| Crystal | Symmetry | Functional | Remark | ε(0) | measured |
|---|---|---|---|---|---|
| BPC2 | P222_1 | PBEsol | doubtful | 9 | - |
| GaAlS3 | R3c | PBEsol | - | 20 | - |
| tetragonal SrHfO3 | - | PBE | - | 39 | SrHfO3 (orthorhombic perovskite, Pnma): static permittivity 26.2 (300 K, parallel-plate capacitance) |
| zircon-type HfSiO4 | - | LDA | - | 11 | static permittivity 9.71 (powder, LCR meter at 1 MHz) |
| CsRbSnCl6 | F-43m | PBEsol | - | 7 | - |
| ordered AlAs0.75Sb0.25 | Pmm2 | PBE | doubtful | 12 | - |
| LiAlC | F-43m | PBEsol | doubtful | 13 | - |
| rock-salt KCl | - | PBE | - | 6 | static permittivity 5.03 (293 K) |
| ordered Mg0.75Zn0.25O | Pm-3m | PBE | - | 14 | - |
| ScZnInO4 | R3m | PBEsol | - | 14 | - |
| B1 ZnO | - | PBE | - | 30 | ZnO (P63mc): static permittivity 9.26 |
| ordered BeCdSe1.5Te0.5 | Pmm2 | PBE | doubtful | 11 | - |
| RbO3Br | R3m | PBEsol | - | 7 | - |
| ordered Cd0.25Mg0.75Se0.25Te0.5S0.25 | Pmm2 | PBEsol | - | 9 | - |
| ordered ZnTe0.5S0.5 | P-4m2 | r2SCAN | - | 10 | - |
| ordered BaSe1.5S0.5 | Pc | r2SCAN | doubtful | 10 | - |